Calculated properties

We ran optB88-vdW on zircon-type lutetium phosphate [I4₁/amd, No. 141] (P = 6 GPa) and found that its volume is 11.2 Å³/atom. In the lab, LuPO4 (I41/amd) at ambient pressure shows a volume of 11.44 Å³/atom (298 K, diffraction). We ran AM05 on nickel indium nitride (Ni₆In₂N) [Fm3̄m, No. 225] and found that its volume is 11.7 Å³/atom. We ran OFR2 on hafnium tantalum nitride (Hf₃TaN₃) [R3m, No. 160] (at the lattice parameters of Hf₃ZrN₃) and found that its calculated band gap is 0.00 eV. We ran r²SCAN on LaNi3Zn2 [Cmmm] and found that its calculated band gap is 0.00 eV. When calcium lithium antimonide (CaLiSb) [I4/mmm, No. 139] is calculated with PBEsol+D3(BJ), the density of states within about 0.2 eV of the Fermi level is 0.269 states/eV per atom. We ran HSE on lanthanum ruthenium iridium phosphide (LaRuIrP₂) [I4̄m2, No. 119] and found that its calculated band gap is 0.00 eV. When scandium yttrium aluminum nitride (ScYAlN₃) [P3̄m1, No. 164] is calculated with PET-OMAD-S (machine-learned potential), the bulk modulus is 194 GPa. When the Sc-Ir-Ga compound ScIrGa₂ [Cmcm, No. 63] (+3% strain along [010], no Poisson relaxation) is calculated with PET-OMat-S (machine-learned potential) (remark: without LO-TO splitting), the highest zone-center phonon is 216 cm-1. When Ga7N3Sb2As2 [P1] is calculated with PET-OMat-S (machine-learned potential), the volume is 18.9 Å³/atom. When ZnTe [F-43m] (-1% biaxial strain in the (001) plane) is calculated with GGA-PBEsol, the volume is 27.6 Å³/atom. In experiments on unstrained ZnTe (F-43m), the volume is 28.22 Å³/atom (diffraction). When Ag2SCl6 [C2/m] is calculated with r²SCAN, the mean distance from the Ag site to its 12 nearest neighbours is 3.369 Å. When Ca2RuGaN [P4/mmm] is calculated with PBEsol+DMFT, the largest lasting moment of a d shell in the paramagnet is 0.104 μB, the largest instantaneous moment of a d shell is 1.505 μB and the mass enhancement of the quasiparticles is 1.086.